Simulation summary

At the DFT-PBE level, TiF<sub>2</sub> (No. 225) shows a highest spin moment of any atom of 1.699 μB.
According to PBE+D4, ordered AlP<sub>0.5</sub>As<sub>0.5</sub> (No. 160) has a m<sub>e</sub>* of 0.31 m_0.
According to rVV10, CrMo3O12 (Pm) has a mass per unit volume of 4.358 g/cm3, an average nearest-neighbour interatomic distance of 1.747 Å, an a of 3.992 Å, a unit-cell edge length b of 3.649 Å, a cell parameter along the c axis of 13.91 Å and a lattice parameter β (conventional cell) of 90.01 °.
According to DFT-PBE, Mg<sub>2</sub>HfGeO<sub>6</sub> (No. 146) has a mass per unit volume of 6.096 g/cm3, an average nearest-neighbour interatomic distance of 1.970 Å, an a of 5.187 Å, a cell parameter along the c axis of 13.88 Å and a mean distance d<sub>avg</sub> of the 6 nearest atoms from the Hf site of 2.104 Å.
According to DFT-PBEsol, YTaO<sub>4</sub> (No. 12) has a mean atomic volume of 15.1 A^3/atom. Measurements on YTaO4 (P2/c) find a volume of 12.22 Å³/atom (diffraction).
According to TASK, ordered Cd<sub>0.5</sub>Zn<sub>0.5</sub>S<sub>0.5</sub>Se<sub>0.5</sub> (No. 156) (+0.75% (0001) biaxial strain) has a m<sub>e</sub>* of 0.20 m_0.
At the DFT-PBE level, FeNi<sub>3</sub>Si<sub>2</sub> (No. 164) (at a pressure of 3 GPa) shows a mean atomic volume of 10.8 A^3/atom.
According to DFT-HSE06, a 2D sheet of PbPS<sub>3</sub> has an ionization potential (IP) of 6.68 eV.
According to DFT-PBEsol, RuAl<sub>2</sub> (No. 139) (at a pressure of 4 GPa) has a mean atomic volume of 13.5 A^3/atom.
At the PET-OMAD-S (machine-learned potential) level, In4GaN5 (Imm2) shows a mean atomic volume of 14.6 A^3/atom.
At the DFT-r2SCAN level, Al<sub>2</sub>B<sub>2</sub>N<sub>3</sub>As (No. 25) shows a calculated band-gap energy of 1.38 eV.
At the DFT-PBEsol level, VSi (Cmmm) shows a lowest zone-centre optic mode frequency (negative when imaginary) of -66.06 1/cm.
At the PBEsol+D3 level, ordered GaP<sub>0.5</sub>As<sub>0.5</sub> (No. 156) (remark: doubtful: it includes the strain energy of another functional's geometry) shows an enthalpy of formation of -0.33 eV/atom.
According to DFT-PBE, Ca<sub>3</sub>Pb<sub>3</sub>Nb<sub>4</sub>S<sub>16</sub> (No. 12) has a m<sub>e</sub>* of 0.81 m_0.
At the DFT-PBEsol level, Li<sub>2</sub>SrTa<sub>2</sub>S<sub>7</sub> (No. 139) (lattice parameters set to Li<sub>2</sub>SrTa<sub>2</sub>Se<sub>7</sub> values) shows an average nearest-neighbour interatomic distance of 2.540 Å and an average S-site bond length (first coordination sphere) of 2.606 Å.
At the HSE06@PBE level, Li<sub>2</sub>TaAsO<sub>6</sub> (No. 146) (-1.2% (0001) biaxial strain) shows a calculated band-gap energy of 4.44 eV.